| Crystal | Space group | System | Theory | Remark | Result | experiment |
|---|---|---|---|---|---|---|
| HfVSi4 | Amm2 | - | r2SCAN | - | average volume per atom 14.5 Å^3/atom | - |
| CsMgCl3 (caesium magnesium chloride) | - | (11-20) surface slab, film thickness ~7 Å, plane indexed on the ordered lattice, H replacing the outermost Cl atoms | PBEsol+D3(BJ) | - | valence band maximum below the vacuum level 5.34 eV | - |
| Si3GeSn2(11-20) surface | P3m1 | film thickness: 8.3 Å, termination: H | PBE | - | theoretical bandgap 1.22 eV | - |
| Cu2ZnPbS4(100) surface | I-4 | 8.3 Å thick | revPBE+D3(BJ) | - | work function Φ 4.49 eV | - |
| 1T-tantalum disulphide | P-3m1 | 2D sheet, number of layers: 1 | LDA | - | work function Φ 5.19 eV | TaS2 (P-3m1): work function = 5.2 eV |
| Sc6In2CN | Fm-3m | Cd substituting for In, 1 in 8 | PBE | - | ΔE_sub 0.68 eV | - |
| MgHgI4 | P21/m | - | PET-OMAD-S+D3(BJ) (machine-learned potential) | without LO-TO splitting | ω_max(Γ) 298 cm^-1 | - |
| Sn2Ge2CSi7 | Cm | - | PBE | - | average distance from Ge to its 4 nearest neighbors 2.509 angstrom; average distance from C to its 4 nearest neighbors 2.067 angstrom | - |
| WMoSe3Te | P2/m | - | HSE06@PBE | - | theoretical bandgap 1.13 eV | - |
| SrCo2P2(101) surface | I4/mmm | 10.6 Å thick | PBEsol | - | specific surface energy 1.30 J/m² | - |
| Mo2Se3Te | P3m1 | neutral vacancy on the Se sublattice (site 3 of 3), relative to the pure elements, supercell of 24 atoms | PET-OMat-S+D3(BJ) (machine-learned potential) | - | defect formation energy 3.45 eV | - |
| Zr3N2 | R-3c | - | r2SCAN | - | electronic density of states near the Fermi level (within about 0.4 eV) 0.434 states/eV per atom | - |
| zinc-blende InSb | F-43m | (110) surface, 13.8 Å film | r2SCAN | - | valence band maximum below the vacuum level 4.74 eV | ionisation energy = 4.77 eV (single crystal, (110) face, 300 K, p-type, 5e14 cm-3, photoelectric emission) |
| wurtzite CdTe | P63mc | (11-20) surface, 9.4 Å film | HSE06@PBE | - | E_vac − E_CBM 3.66 eV | CdTe (F-43m): electron affinity = 4.28 eV (p-type) |
| Cu6Te2SSe3 | P3m1 | - | MACE-MPA-0 (machine-learned potential) | - | enthalpy of formation -0.10 eV atom⁻¹ | - |
| Zn6SSe5 | P1 | neutral vacancy on the Zn sublattice (site 4 of 6), 24 atoms per supercell | PBEsol | - | average outward relaxation of the first-neighbor shell around the defect -0.134 angstrom; maximum change in position of a host atom 0.140 angstrom | - |